DFT results

## Rb3PdH3 (P4/mmm)
DFT-r2SCAN results
cell volume per atom: 24.9 Å^3/atom

## Ba2PdSi2O7 (P-421m)
DFT-r2SCAN results
largest atomic magnetic moment: 1.18 Bohr magnetons
μ0M: 0.12 T

## La2SnS5 (Pbam)
DFT-r2SCAN results
ΔHf: -1.78 eV per atom

## Zn3Ga2Te6 (C2)
DFT-HSE06 results
calculated direct band gap: 1.55 eV
experiment: Zn3Ga2Te6 (alloy, F-43m): band gap 1.53 eV (300 K, handbook value)

## Ba2LuNbO6 (P21/c)
G0W0@r²SCAN results
minimum direct G0W0 band gap (r2SCAN starting point): 4.51 eV
r2SCAN-based G0W0 direct–fundamental gap difference: 0.16 eV

## CsEuInTe3 (Cmcm)
DFT-PBE results
cell volume per atom: 43.1 Å^3/atom

## LiAlSi2O6 (I-4)
r²SCAN+D4 results
magnetic moment: 0.00 μB/atom

## Hf2VO5 (Cmcm)
DFT-PBE results
ΔHf: -2.92 eV per atom

## AgPdF3 (Pm-3m)
DFT-r2SCAN results
cell volume per atom: 14.9 Å^3/atom

## MoTe2 (P31m)
r²SCAN+D4 results
cell volume per atom: 26.2 Å^3/atom
experiment: MoTe2 (P63/mmc): volume 24.96 Å³/atom (diffraction)

## Mg2AlNbO6 (R3)
DFT-r2SCAN results
magnetic moment: 0.00 μB/atom

## Lu2Co3Be14 (R-3m)
DFT-r2SCAN results
density: 5.58 g cm⁻³
energy relative to competing phases: 13 meV per atom
cohesion energy: 4.19 eV per atom
total DOS at the Fermi energy: 0.37 per eV per atom

## IrAu3Be2 (P4/mmm)
DFT-r2SCAN results
bulk modulus K: 175 GPa

## EuIr2As2 (I4/mmm)
DFT-PBE results
density: 11.54 g cm⁻³
cohesion energy: 5.13 eV per atom
total DOS at the Fermi energy: 0.48 per eV per atom

## LaTiTaO6 (P312)
DFT-HSE06 results
ΔHf: -3.32 eV per atom

## NaRh2Sb2 (I4/mmm)
DFT-r2SCAN results
magnetic moment: 0.00 μB/atom